Simulation summary

Q: What does DFT-PBEsol give for BiEuLi in P6_3/mmc, No. 194?
A: The volume is 26 Å³/atom.

Measurements on unstrained Ni (Fm-3m) find a volume of 10.94 Å³/atom (293 K, diffraction).
Q: What does DFT (LDA) give for γ-nickel (under biaxial strain of +0.5% in the (110) plane)?
A: The volume is 10 Å³/atom.

Task: estimate the DFT-PBEsol result for Al3PtTaTi in P-6m2, No. 187.
Answer: volume 15 Å³/atom

Task: estimate the DFT-r2SCAN result for GeIn4Te3 in I4/mmm, No. 139.
Answer: volume 28 Å³/atom

Task: estimate the PET-OMat-S (machine-learned potential) result for Pd2Co3Pt2Ni in I-4m2 (-0.75% biaxial strain in the (100) plane).
Answer: volume 13 Å³/atom

As measured, MnS (F-43m) at ambient pressure has a volume of 21.95 Å³/atom (diffraction).
Task: estimate the BLYP result for γ-manganese monosulfide (pressure: 0.5 GPa) (remark: not the ground state).
Answer: volume 23 Å³/atom

Task: estimate the rMS-RPBEl result for Bi2GaGe in Fm-3m, No. 225.
Answer: volume 25 Å³/atom

Task: estimate the DFT-PBEsol result for CdPb4S2Te3 in Cm, No. 8 (pressure: 2 GPa).
Answer: volume 28 Å³/atom

Task: estimate the PET-OMat-S (machine-learned potential) result for AlFe2S2 in I4/mmm, No. 139.
Answer: volume 16 Å³/atom

Task: estimate the OFR2 result for RuSe4Sr2 in I4/mmm, No. 139.
Answer: volume 26 Å³/atom

Q: What does DFT-PBEsol give for OTa6 in C2/m, No. 12 (pressure: 9 GPa)?
A: The volume is 15 Å³/atom.

Q: What does PET-MAD-S 1.6+D3(BJ) (machine-learned potential) give for Ca5MgSTe5 in Cm, No. 8 (under biaxial strain of -1.5% in the (100) plane)?
A: The volume is 29 Å³/atom.

When unstrained SiF4 (I-43m) is measured, the volume is 15.83 Å³/atom (diffraction).
Q: What does vdW-DF-C09 give for SiF4 (tetrafluorosilane) in C2/c, No. 15 (under biaxial strain of +2% in the (001) plane)?
A: The volume is 12 Å³/atom.

Experimentally, Co2FeGa (Fm-3m) has a volume of 11.80 Å³/atom (diffraction).
Task: estimate the mBEEF result for Heusler Co2FeGa.
Answer: volume 11 Å³/atom

Task: estimate the DFT-r2SCAN result for CdPbSnTe3 in P3m1, No. 156.
Answer: volume 32 Å³/atom

Q: What does DFT-HSE06 give for CsNaBi2Ti4O12 in Amm2?
A: The volume is 14 Å³/atom.

Q: What does DFT (LDA) give for ordered Sn1.5Si2Ge2.5C in R3m, No. 160?
A: The volume is 21 Å³/atom.

Q: What does DFT-r2SCAN give for ordered TaMo0.5W0.5SiC3 in Cm, No. 8?
A: The volume is 12 Å³/atom.

Q: What does PET-OMat-S (machine-learned potential) give for AsO8Sc2V in Amm2, No. 38 (under biaxial strain of +0.75% in the (001) plane)?
A: The volume is 14 Å³/atom.

In experiments on C12H16NiO2S8 (P-1), the volume is 12.35 Å³/atom (150 K, diffraction).
Task: estimate the rVV10 result for C12H16NiO2S8 in P-1.
Answer: volume 12 Å³/atom

Task: estimate the DFT-PBEsol result for CoPtSi in P6_3/mmc, No. 194.
Answer: volume 12 Å³/atom

Q: What does SCAN give for ordered Hg0.5Zn0.5S0.5Se0.5 in P6_3mc, No. 186?
A: The volume is 24 Å³/atom.

Task: estimate the OFR2 result for ZrLiGe in I4/mmm.
Answer: volume 18 Å³/atom

Q: What does HISS give for Nb2Pd in Fmmm, No. 69?
A: The volume is 17 Å³/atom.

Task: estimate the r2SCAN+D3(BJ) result for Cu2Te (cuprous telluride) in P4/nmm, No. 129.
Answer: volume 17 Å³/atom

Q: What does DFT-PBEsol give for AsBiSb2Sn2Zn2 in P1, No. 1?
A: The volume is 30 Å³/atom.

Task: estimate the r2SCAN+D3(BJ) result for SbP5 in Cm (-1.5% biaxial strain in the (001) plane).
Answer: volume 20 Å³/atom

Q: What does DFT-r2SCAN give for Al3AuNi2Y3 in P-62m, No. 189?
A: The volume is 19 Å³/atom.

Task: estimate the PET-OMat-S+D3(BJ) (machine-learned potential) result for BePbS4Zn2 in P3m1, No. 156.
Answer: volume 21 Å³/atom

Task: estimate the DFT-PBEsol result for cubic rubidium hexaiodotellurate(IV).
Answer: volume 42 Å³/atom

Q: What does DFT-PBEsol give for CsTlNaYCl6 in F-43m?
A: The volume is 29 Å³/atom.

Task: estimate the DFT-PBEsol result for ordered AgCdIn0.5Ga0.5 in Pm, No. 6 (under biaxial strain of +1.2% in the (001) plane).
Answer: volume 20 Å³/atom